First-principles data

According to PBEsol, Cl3ILiNa3 [R3m, #160] (+2% isotropic strain within the (0001) plane) has a cell volume per atom of 24 Å³/atom.
At the PBE level, anatase TiO2 [I41/amd] (-0.75% uniaxial strain along [001]) shows a cell volume per atom of 12 Å³/atom. In the lab, unstrained TiO2 (I41/amd) shows a volume of 11.37 Å³/atom (298 K, diffraction).